First-principles data

CrPCl₈ in No. 15 | r²SCAN+rVV10 | calculated density: 2.41 g cm⁻³ | energy above the lowest-energy combination of other phases: 22 meV per atom | cohesive energy (E_coh): 2.89 eV per atom
Mg₄Pd in No. 125 | DFT (PBE) | modulus of elasticity in shear: 12 GPa | elastic modulus (E): 32 GPa
MnCo2Pt in P4/mmm | r2SCAN meta-GGA | formation energy: -0.2 eV per atom
Li13Cr5O18 in Fdd2 | r²SCAN+U+rVV10 | energy above the lowest-energy combination of other phases: 49 meV per atom
ordered La₂Br₀.₅Cl₂.₅ in No. 8 | HSEsol | V/N: 31 Å³ per atom
UGeO₄ in No. 141 | r2SCAN meta-GGA | V/N: 14 Å³ per atom [measured: UGeO4 (I41/a): volume 12.09 Å³/atom (diffraction)]
LiC₂O₂ in No. 12 | HSE06 hybrid DFT | calculated smallest direct gap: 4.05 eV
calcium titanate in No. 14 | r2SCAN meta-GGA | calculated smallest direct gap: 3.88 eV [measured: CaTiO3 (orthorhombic perovskite, Pnma): smallest direct gap 3.5 eV (Gamma-Gamma, approximate)]
AlBC in No. 63 | DFT (PBE) | V/N: 9 Å³ per atom
SiClF3 in R3m | DD-r²SCANH | E_g^dir − E_g (DD-r2SCANH): 0.05 eV
SrAlPbH in No. 166 | r²SCANh | calculated band gap: 0.5 eV
CeFe2B6 in Immm | DFT (PBE) | formation energy: -0.6 eV per atom
YScS₃ in No. 62 | r2SCAN meta-GGA | formation energy: -2.3 eV per atom
Fr₂KYCl₆ in No. 87 | r²SCAN+rVV10 | formation energy: -2.5 eV per atom
Mn₂CoGa in No. 44 | r2SCAN meta-GGA | magnetic moment: 0.0 Bohr magnetons per atom [measured: Mn2CoGa (F-43m): net moment 0.512 μB/atom (at 2 K, by magnetometry, on a single crystal)]
cesium lead iodide in No. 63, compare: structure | BEEF-vdW against the same structure (remark: relaxed again to a b axis 6% longer than its try's) | BEEF-vdW energy relative to the lower-energy structure reported in its trial: 14 meV per atom
V₄CN₃ in No. 194 | r2SCAN meta-GGA | magnetic moment: 0.0 Bohr magnetons per atom
B₇Se₃ in No. 12, start: r²SCAN | GW (G₀W₀@r²SCAN) | calculated band gap: 2.5 eV
Ba₂MnO₂(BO₃) in No. 46 | r²SCAN+U+rVV10 | V/N: 13 Å³ per atom
BaBeGe₂Te₆ in No. 1 | r2SCAN meta-GGA | calculated density: 5.28 g cm⁻³ | energy above the lowest-energy combination of other phases: 31 meV per atom | cohesive energy (E_coh): 3.25 eV per atom
Gd₄O₃N₂ in No. 8 | DFT (PBE) | formation energy: -2.5 eV per atom
NaCuTe in No. 62 | HSEsol | calculated smallest direct gap: 1.60 eV | calculated density: 5.53 g cm⁻³ | energy above the lowest-energy combination of other phases: 12 meV per atom
NbWC in No. 160 | r2SCAN meta-GGA | modulus of elasticity in shear: 70 GPa | elastic modulus (E): 194 GPa
Mg₂PtCuIn₂ in No. 43 | DFT (PBE) | magnetic moment: 0.0 Bohr magnetons per atom